MEAM (force field) predicts that Ni2Cu3 (C2/m) has a Voigt–Reuss–Hill shear modulus of 66.57 GPa, a Young's modulus E in the Hill approximation of 175.4 GPa, a Poisson's ratio (Voigt–Reuss–Hill average) of 0.318, a longitudinal sound speed in the polycrystalline material of 5.279 km/s, a transverse acoustic velocity vT in polycrystalline form of 2.728 km/s and a θD from elastic constants of 403.6 K.

EAM (force field) predicts that W (Im-3m) has a Voigt–Reuss–Hill shear modulus of 158.5 GPa, a Young's modulus E in the Hill approximation of 405.9 GPa, a C11 of 514.8 GPa, a C12 of 204.8 GPa and a C44 of 160.9 GPa. In experiments on it, the shear modulus is 161 GPa (approximate value), the Young's modulus is 407 GPa (bcc, 293 K), the C11 is 522.4 GPa (single crystal, 300 K), the C12 is 204.37 GPa (cubic, single crystal, 297 K) and the C44 is 151 GPa (bcc, single crystal, 298 K).

SevenNet-0 (machine-learned potential) predicts that Zr2Hf2Ba4S11O (I4/mmm, No. 139) has a Voigt–Reuss–Hill shear modulus of 31.35 GPa, a Young's modulus E in the Hill approximation of 82.52 GPa, a maximum zone-centre phonon frequency ω_max of the modelled cell of 631.6 cm-1, a Poisson's ratio (Voigt–Reuss–Hill average) of 0.316, a longitudinal sound speed in the polycrystalline material of 4.903 km/s and a transverse acoustic velocity vT in polycrystalline form of 2.543 km/s.

MACE-MPA-0 (machine-learned potential) predicts that intermetallic LiCuIn4 (I422, No. 97) has a Voigt–Reuss–Hill shear modulus of 10.56 GPa, a Young's modulus E in the Hill approximation of 29.22 GPa, a C11 of 61.21 GPa, a C12 of 39.32 GPa, a C13 of 31.08 GPa and a C33 of 54.64 GPa.

PBE gives ordered InP0.6As0.4 (I-4m2, No. 119) a Voigt–Reuss–Hill shear modulus of 28.41 GPa, a Young's modulus E in the Hill approximation of 72.71 GPa, a C11 of 99.07 GPa, a C12 of 23.89 GPa, a C13 of 42.36 GPa and a C33 of 79.31 GPa.

MACE-MPA-0 (machine-learned potential) gives La4Te3SO4 (Cm) a Voigt–Reuss–Hill shear modulus of 20.27 GPa, a Young's modulus E in the Hill approximation of 55.65 GPa, a maximum zone-centre phonon frequency ω_max of the modelled cell of 424.2 cm-1, an E_mix (ref. LaSO and LaTeO, both Cmce) of 6.293 meV/atom, a Poisson's ratio (Voigt–Reuss–Hill average) of 0.373 and a longitudinal sound speed in the polycrystalline material of 3.966 km/s.

PET-OMAD-S (machine-learned potential) gives ordered PtGe0.5Si0.5 (P21/c, No. 14) a Voigt–Reuss–Hill shear modulus of 58.41 GPa, a Young's modulus E in the Hill approximation of 157.5 GPa, a Poisson's ratio (Voigt–Reuss–Hill average) of 0.348, a longitudinal sound speed in the polycrystalline material of 4.367 km/s, a transverse acoustic velocity vT in polycrystalline form of 2.109 km/s and a θD from elastic constants of 282.9 K.

SevenNet-0 (machine-learned potential) gives Ti2TaPd3Si2Ge (Pm) a Voigt–Reuss–Hill shear modulus of 39.27 GPa, a Young's modulus E in the Hill approximation of 109.0 GPa, a maximum zone-centre phonon frequency ω_max of the modelled cell of 372.5 cm-1, an E_mix (ref. Ti2TaPd3Ge3 and Ti2TaPd3Si3, both Amm2) of -8.720 meV/atom, a Poisson's ratio (Voigt–Reuss–Hill average) of 0.388 and a longitudinal sound speed in the polycrystalline material of 4.961 km/s.

PET-OMat-S (machine-learned potential) predicts that the tungsten vanadium oxide W3VO8 (Cm, No. 8) (remark: doubtful: it relaxed to a cell whose proportions differ from the given one's by over 8%) has a Voigt–Reuss–Hill shear modulus of 37.76 GPa, a Young's modulus E in the Hill approximation of 104.6 GPa and a maximum zone-centre phonon frequency ω_max of the modelled cell of 933.5 cm-1.

MACE-MPA-0 (machine-learned potential) predicts that Al2CdSO3 (R-3m, No. 166) has a Voigt–Reuss–Hill shear modulus of 44.93 GPa, a Young's modulus E in the Hill approximation of 121.8 GPa, a maximum zone-centre phonon frequency ω_max of the modelled cell of 621.1 cm-1, an E_mix (ref. CdAl2O4 and CdAl2S4, both Fd-3m) of 142.9 meV/atom, a Poisson's ratio (Voigt–Reuss–Hill average) of 0.356 and a longitudinal sound speed in the polycrystalline material of 6.550 km/s.

r2SCAN predicts that zinc blende ZnO has a Voigt–Reuss–Hill shear modulus of 41.04 GPa, a Young's modulus E in the Hill approximation of 112.8 GPa, a C11 of 176.2 GPa, a C12 of 137.0 GPa, a C44 of 66.95 GPa and a Poisson's ratio (Voigt–Reuss–Hill average) of 0.375. Experimentally, ZnO (P63mc) has a Young's modulus of 125 GPa (polycrystal, 298 K). Experimentally, ZnO (hexagonal, P63mc) has a shear modulus of 45 GPa (293 K, polycrystal average from single-crystal data) and a Poisson's ratio of 0.358 (293 K, polycrystal average from single-crystal data).

MACE-MPA-0 (machine-learned potential) gives MgB2TiO6 (R-3, No. 148) a Voigt–Reuss–Hill shear modulus of 85.53 GPa, a Young's modulus E in the Hill approximation of 215.2 GPa, a C11 of 335.0 GPa, a C12 of 102.9 GPa, a C13 of 68.54 GPa and a C33 of 221.4 GPa.

PET-OMAD-S (machine-learned potential) predicts that intermetallic PdPtSn8 (C222, No. 21) has a Voigt–Reuss–Hill shear modulus of 21.08 GPa, a Young's modulus E in the Hill approximation of 57.09 GPa, a maximum zone-centre phonon frequency ω_max of the modelled cell of 159.5 cm-1, an E_mix (ref. PtSn4 and PdSn4, both Ccce) of 0.448 meV/atom, a Poisson's ratio (Voigt–Reuss–Hill average) of 0.354 and a longitudinal sound speed in the polycrystalline material of 3.244 km/s.

PBEsol gives ordered Hf2.5Zr0.5N4 (I-4, No. 82) a Voigt–Reuss–Hill shear modulus of 22.85 GPa, a Young's modulus E in the Hill approximation of 64.85 GPa, a maximum zone-centre phonon frequency ω_max of the modelled cell of 784.8 cm-1, an E_mix (ref. Hf3N4 and Zr3N4, both I-43d) of 0.343 meV/atom and a Poisson's ratio (Voigt–Reuss–Hill average) of 0.419.

PET-OMat-S (machine-learned potential) gives cubic aluminum phosphide a Voigt–Reuss–Hill shear modulus of 47.49 GPa, a Young's modulus E in the Hill approximation of 119.4 GPa, a C11 of 125.7 GPa, a C12 of 60.13 GPa, a C44 of 60.89 GPa and a Poisson's ratio (Voigt–Reuss–Hill average) of 0.257.

SevenNet-l3i5 (machine-learned potential) predicts that Ca2Ir2SO5 (Cm) has a Voigt–Reuss–Hill shear modulus of 52.81 GPa, a Young's modulus E in the Hill approximation of 138.8 GPa, a maximum zone-centre phonon frequency ω_max of the modelled cell of 632.5 cm-1, an E_mix (ref. CaIrO3 and CaIrS3, both Cmcm) of 103.3 meV/atom, a Poisson's ratio (Voigt–Reuss–Hill average) of 0.314 and a longitudinal sound speed in the polycrystalline material of 5.074 km/s.

rigid-ion Morse (force field) gives TiSnSrBaO6 (F-43m, No. 216) a Voigt–Reuss–Hill shear modulus of 90.58 GPa, a Young's modulus E in the Hill approximation of 228.6 GPa, a maximum zone-centre phonon frequency ω_max of the modelled cell of 832.6 cm-1, a Poisson's ratio (Voigt–Reuss–Hill average) of 0.262, a longitudinal sound speed in the polycrystalline material of 6.734 km/s and a transverse acoustic velocity vT in polycrystalline form of 3.825 km/s.

PET-OMAD-S (machine-learned potential) predicts that the ruthenium gallium phosphide Ru2GaP (P21, No. 4) has a Voigt–Reuss–Hill shear modulus of 87.95 GPa, a Young's modulus E in the Hill approximation of 227.3 GPa, a Poisson's ratio (Voigt–Reuss–Hill average) of 0.292, a longitudinal sound speed in the polycrystalline material of 5.668 km/s, a transverse acoustic velocity vT in polycrystalline form of 3.071 km/s and a θD from elastic constants of 428.7 K.

PET-OMAD-S (machine-learned potential) gives the zirconium tantalum aluminum carbide ZrTaAlC (P-3m1, No. 164) a Voigt–Reuss–Hill shear modulus of 93.30 GPa, a Young's modulus E in the Hill approximation of 230.1 GPa, a C11 of 253.5 GPa, a C12 of 76.29 GPa, a C13 of 94.44 GPa and a C33 of 255.8 GPa.

LDA+U gives tausonite (STO) a Voigt–Reuss–Hill shear modulus of 125.4 GPa, a Young's modulus E in the Hill approximation of 311.1 GPa, a C11 of 381.6 GPa, a C12 of 108.6 GPa, a C44 of 118.5 GPa and a Poisson's ratio (Voigt–Reuss–Hill average) of 0.240. When SrTiO3 (Pm-3m) is measured, the shear modulus is 115 GPa, the Young's modulus is 285 GPa, the C11 is 315.6 GPa (cubic, single crystal, 298 K), the C12 is 102.5 GPa (cubic, single crystal), the C44 is 121.5 GPa (single crystal, 300 K) and the Poisson's ratio is 0.226 (perovskite, cubic, 298 K, Hill average of single-crystal constants, ultrasonic pulse).

PBEsol predicts that ordered In0.5Ga0.5Sb (P3m1, No. 156) (remark: doubtful) has a Voigt–Reuss–Hill shear modulus of 22.01 GPa, a Young's modulus E in the Hill approximation of 57.14 GPa, a C11 of 75.69 GPa, a C12 of 36.70 GPa, a C13 of 25.67 GPa and a C33 of 97.70 GPa.

rigid-ion Morse (force field) gives Sn2TiSi3O12 (P2, No. 3) a Voigt–Reuss–Hill shear modulus of 14.34 GPa, a Young's modulus E in the Hill approximation of 31.38 GPa, a maximum zone-centre phonon frequency ω_max of the modelled cell of 1011 cm-1, an E_mix (ref. TiSiO4 and SnSiO4, both P2) of 1.288 meV/atom, a Poisson's ratio (Voigt–Reuss–Hill average) of 0.094 and a longitudinal sound speed in the polycrystalline material of 3.171 km/s.

PET-MAD-S 1.6 (machine-learned potential) predicts that Pb2Cd3HgSe2Te4 (Cm) has a Voigt–Reuss–Hill shear modulus of 11.94 GPa, a Young's modulus E in the Hill approximation of 31.75 GPa, a maximum zone-centre phonon frequency ω_max of the modelled cell of 185.7 cm-1, an E_mix (ref. PbCd2SeTe2 and PbHg2SeTe2, both Cm) of -3.291 meV/atom, a Poisson's ratio (Voigt–Reuss–Hill average) of 0.330 and a longitudinal sound speed in the polycrystalline material of 2.651 km/s.

r2SCAN predicts that cubic zirconium oxysulfide has a Voigt–Reuss–Hill shear modulus of 58.42 GPa, a Young's modulus E in the Hill approximation of 154.2 GPa, a C11 of 216.7 GPa, a C12 of 105.7 GPa, a C44 of 60.46 GPa and a Poisson's ratio (Voigt–Reuss–Hill average) of 0.320.

PET-OMat-S (machine-learned potential) gives ordered LiAgSnSb1.5As0.5 (Fmm2, No. 42) a Voigt–Reuss–Hill shear modulus of 13.35 GPa, a Young's modulus E in the Hill approximation of 36.01 GPa, a maximum zone-centre phonon frequency ω_max of the modelled cell of 249.1 cm-1 and an E_mix (ref. LiAgSnSb2 and LiAgSnAs2, both P-4m2) of 2.989 meV/atom.

r2SCAN predicts that ordered LiZnAs0.5P0.5 (P-4m2, No. 115) has a Voigt–Reuss–Hill shear modulus of 51.76 GPa, a Young's modulus E in the Hill approximation of 122.8 GPa, an E_mix (ref. LiZnAs and LiZnP, both F-43m) of 4.572 meV/atom, a Poisson's ratio (Voigt–Reuss–Hill average) of 0.186, a longitudinal sound speed in the polycrystalline material of 5.620 km/s and a transverse acoustic velocity vT in polycrystalline form of 3.489 km/s.

SevenNet-0 (machine-learned potential) gives ScYGeSiO7 (P1, No. 1) a Voigt–Reuss–Hill shear modulus of 50.65 GPa, a Young's modulus E in the Hill approximation of 134.4 GPa, a maximum zone-centre phonon frequency ω_max of the modelled cell of 938.4 cm-1, an E_mix (ref. Y2GeSiO7 and Sc2GeSiO7, both Cm) of -3.438 meV/atom, a Poisson's ratio (Voigt–Reuss–Hill average) of 0.327 and a longitudinal sound speed in the polycrystalline material of 6.995 km/s.

SevenNet-l3i5 (machine-learned potential) predicts that ordered LiFeP0.25As0.75 (Amm2, No. 38) has a Voigt–Reuss–Hill shear modulus of 22.35 GPa and a Young's modulus E in the Hill approximation of 60.13 GPa.

MACE-MPA-0 (machine-learned potential) predicts that the lithium copper aluminum oxide LiCuAl10O16 (P2/m, No. 10) has a Voigt–Reuss–Hill shear modulus of 103.0 GPa, a Young's modulus E in the Hill approximation of 264.7 GPa, a maximum zone-centre phonon frequency ω_max of the modelled cell of 779.7 cm-1 and an E_mix (ref. LiAl5O8 and CuAl5O8, both Pmna) of -0.896 meV/atom.

PET-OMat-S (machine-learned potential) predicts that CsCl-type cobalt aluminide has a Voigt–Reuss–Hill shear modulus of 101.8 GPa, a Young's modulus E in the Hill approximation of 256.0 GPa, a C11 of 260.2 GPa, a C12 of 133.9 GPa, a C44 of 140.2 GPa and a Poisson's ratio (Voigt–Reuss–Hill average) of 0.258. When it is measured, the Young's modulus is 294 GPa (B2).

PET-OMat-S+D3(BJ) (machine-learned potential) gives TaNbBr5Cl3 (P1) a Voigt–Reuss–Hill shear modulus of 7.96 GPa, a Young's modulus E in the Hill approximation of 20.36 GPa, a maximum zone-centre phonon frequency ω_max of the modelled cell of 341.5 cm-1 and an E_mix (ref. Nb2Br5Cl3 and Ta2Br5Cl3, both Cm) of -4.077 meV/atom.

LDA gives the titanium tin sulfide TiSnS4 (Imma, No. 74) a Voigt–Reuss–Hill shear modulus of 27.12 GPa, a Young's modulus E in the Hill approximation of 68.45 GPa, a Poisson's ratio (Voigt–Reuss–Hill average) of 0.262, a longitudinal sound speed in the polycrystalline material of 4.580 km/s, a transverse acoustic velocity vT in polycrystalline form of 2.601 km/s and a θD from elastic constants of 315.3 K.